Calculated properties

optB86b-vdW predicts that the lead tin sulfide PbSnS2 (Pmn2_1, orthorhombic) has a volume of 25.6 Å³ per atom. r2SCAN meta-GGA gives the lithium gallium rhodium oxide LiGaRh4O8 (F-43m, cubic) an average voltage for complete lithium deintercalation of 3.99 V. PBEsol+DMFT at 600 K predicts that sodium ferrite (NaFeO2) (P4_12_12, tetragonal) (double counting: following, kelvin: 600) has a spectral weight on magnetic ions normalised to the total at the poorer edge of the DMFT energy gap, assigned 0 if there is no gap or a broad band sets it of 43 %. HSE06 hybrid DFT predicts that PdSeS (P3m1, trigonal) has a theoretical E_g of 0.00 eV. In the lab, PdSeS (PdS2 type) shows a band gap of 0.65 eV. r2SCAN+D4, quasi-harmonic to first order gives Y6Bi2Se5S7 (Pm) an average linear CTE at room temperature (r2SCAN) of 9.3 ppm/°C, a linear thermal expansivity α averaged from 300 K to 1000 K using the r2SCAN meta-GGA of 9.7 ppm/°C, a r2SCAN Grüneisen parameter γ at room temperature of 0.75 and a thermal pressure coefficient αK_T at room temperature calculated with r²SCAN of 1.03 MPa/K. r2SCAN+rVV10 predicts that Ag2HgSI2 (Cmc2_1, orthorhombic) has an E_f of -0.26 eV/atom. r2SCAN+rVV10 gives EuSb2O4Cl (P4/mmm, tetragonal) a max. atomic moment of 5.98 μB, a net magnetization of 0.00 T and a FM stabilisation energy against the most favourable competing order of -3 meV per magnetic atom. GGA-PBE gives the cesium silver chloride CsAgCl3 (I4/mmm, tetragonal) a volume of 30.2 Å³ per atom. Experimentally, it has a volume of 28.23 Å³/atom (diffraction). r2SCAN+U predicts that the lead iron oxide PbFeO4 (P2/c, monoclinic) has a net magnetization of 0.00 Bohr magnetons per atom. r2SCAN meta-GGA gives the uranium niobium boride UNbB4 (Pbam, orthorhombic) (remark: the magnetic order is undecided) a max. atomic moment of 1.66 μB, a net magnetization of 0.36 T and a magnitude of the spin polarization at the Fermi level of 35 %. r2SCAN meta-GGA gives ordered In0.75Ga0.25S (P2_1/m, monoclinic) an E_f of -0.70 eV/atom. HSE06+D3 gives Au3SBr (R3m, rhombohedral) a theoretical E_g of 2.90 eV. r2SCAN+rVV10 gives KNb(AsO4)2 (R-3, rhombohedral) a bulk elastic modulus of 16 GPa. r2SCAN meta-GGA gives the La-Mg-Bi compound La3MgBi5 (P6_3/mcm, hexagonal) a calculated density of 8.90 g/cm³, an E_compound − E_competing phases of 60 meV atom⁻¹, an atomisation energy per atom of 3.64 eV/atom and a total density of states (TDOS) at E_F of 0.60 per eV per atom. r2SCAN+rVV10 predicts that the lutetium tin telluride Lu2SnTe4 (C2/m, monoclinic) has a calculated density of 6.98 g/cm³, an E_compound − E_competing phases of 37 meV atom⁻¹ and an atomisation energy per atom of 4.39 eV/atom. r2SCAN+rVV10 predicts that rubidium monoxide (Rb2O) (I4_1/amd, tetragonal) has a volume of 33.6 Å³ per atom. When Rb2O (Fm-3m) is measured, the volume is 25.52 Å³/atom (diffraction). a Pourbaix diagram (r2SCAN, with tabulated energies of ions and oxides) gives the barium zirconium rhenium oxide Ba2ZrReO6 (Fm-3m, cubic) (pH: 7) a thermodynamic driving force for aqueous decomposition at pH 7 and a potential of 1.23 V of 0.52 eV/atom, an atomic fraction lost to dissolution or gas evolution at pH 7 and 1.23 V (excluding O and H) of 75 % and a V(O-containing solid products)/V(parent) at pH 7, E = 1.23 V of 0.3. r2SCAN+rVV10 gives the thallium iridium selenide TlIr5Se8 (C2/m, monoclinic) an E_f of -0.27 eV/atom. a study of an altermagnet's splitting in HSE06 (with r2SCAN+U's k-mesh correction) predicts that Mn2SiO4 (I-42d) (remark: from a coarse k-mesh) has a mean AM spin splitting at the HSE06 level of 0.028 eV. r2SCAN meta-GGA predicts that Sr2(SO4)F2 (C2/c, monoclinic) has a net magnetization of 0.00 Bohr magnetons per atom. r2SCAN+rVV10 gives GdS2 (P21/c) a max. atomic moment of 6.97 μB, a net magnetization of 0.00 T and a FM stabilisation energy against the most favourable competing order of -3 meV per magnetic atom. GGA-PBE predicts that KMnF4 (I-4) has an E_f of -2.62 eV/atom. r2SCAN meta-GGA predicts that ScNiPt6 (Fm-3m) has a calculated density of 17.55 g/cm³, an atomisation energy per atom of 5.89 eV/atom and a total density of states (TDOS) at E_F of 1.20 per eV per atom. r2SCAN meta-GGA predicts that the copper manganese telluride CuMnTe2 (I-42d, tetragonal) has a net magnetization of 1.00 Bohr magnetons per atom. r2SCAN+rVV10 gives CsAg5TeS2 (P4/mmm, tetragonal) a net magnetization of 0.00 Bohr magnetons per atom. GGA-PBE gives ordered Cs0.5Rb0.5Au (Amm2, orthorhombic) a calculated density of 6.34 g/cm³, an E_compound − E_competing phases of -15 meV atom⁻¹ and an atomisation energy per atom of 2.21 eV/atom. r2SCANh gives Ag3PS3 (R3) an E_f of -0.18 eV/atom. r2SCAN+U predicts that the manganese uranium oxide Mn2UO6 (P-31m, trigonal) has an E_f of -2.47 eV/atom. r2SCAN meta-GGA predicts that the cadmium manganese sulfide CdMn3S4 (Cmmm, orthorhombic) has a net magnetization of 0.00 Bohr magnetons per atom. r2SCAN+rVV10 predicts that the cesium sodium chromium iodide Cs2NaCrI6 (P-3m1, trigonal) has a volume of 40.5 Å³ per atom. r2SCANh gives lead bismuth oxybromide (PbBiO2Br) (Cmcm, orthorhombic) a volume of 20.8 Å³ per atom. r2SCAN+rVV10 gives Hg4OF2 (I-42d, tetragonal) an E_f of -0.89 eV/atom.